Compound, Space group, System, Method, Calculated direct band gap [eV], experimental value
demicheleite-(Cl) (BiSCl), Pnma, -, PBE, 1.871, band gap = 1.89 eV (SbSI type)
trigonal Ga2TeSe, "P-3m1, no. 164", "(0001) biaxial strain, ε = -1%", HSE06@PBE, 1.223, "GaTe0.5Se0.5 (alloy, monoclinic, C2/m): band gap = 1.8 eV (nanostructure, photoluminescence)"
tetragonal zirconium oxide, -, -, HSE06@PBE, 6.207, "ZrO2 (tetragonal, P42/nmc): smallest direct gap = 5.87 eV (film, nanostructure, 5 nm layers in Al2O3 nanolaminate, Al2O3 absorption subtracted, optical transmission and reflection)"
tetragonal tellurium dibromide (TeBr2), "P42/mnm, no. 136", pressurized to 4 GPa, HSE06, 1.382, -
gamma-germanium(IV) nitride, "Fd-3m, no. 227", -, PBEsol, 1.888, -
SnMgO2 (tin magnesium oxide), -, "2D sheet, in the SnCdO2 lattice", LDA (VWN), 3.074, -
orthorhombic titania (TiO2), "Pca21, no. 29", in the HfO2 lattice, optB88-vdW, 1.931, "unstrained TiO2 (anatase, I41/amd): smallest direct gap = 3.98 eV (experiment quoted from earlier work)"
trigonal Ca-Mg-Bi compound CaMg2Bi2, "P-3m1, no. 164", -, WC, 0.429, -
monoclinic InGaPAs, "Cm, no. 8", "(001) biaxial strain, ε = -3%", PBE+D4, 0.220, -
orthorhombic CaSrHfSnO6, "Pmmm, no. 47", -, HSE06@PBE, 5.427, -
MgCdCl4 (magnesium cadmium chloride), -, "2D sheet, uniaxial ΔL/L0 = +4% along the in-plane direction orthogonal to a shortest lattice vector", PBE+D4+SOC, 4.304, -
InGaSe2 (indium gallium selenide), -, 2D sheet, r²SCAN, 1.990, -
trigonal Mo2SSe3, "P-3m1, no. 164", -, HSE06, 1.218, -
orthorhombic scandium tantalate (ScTaO4), "Pnc2, no. 30", uniaxial strain ε = -0.8% along [001], HSE06+D3(BJ), 5.234, -
monoclinic Al6PAs5, "Pm, no. 6", "(001) biaxial strain, ε = -4.5%", LDA, 0.825, -
monoclinic Ga7P4Sb3, "Cm, no. 8", "ordered, space group Cm, 33% unlike pairs", HSE06, 1.067, -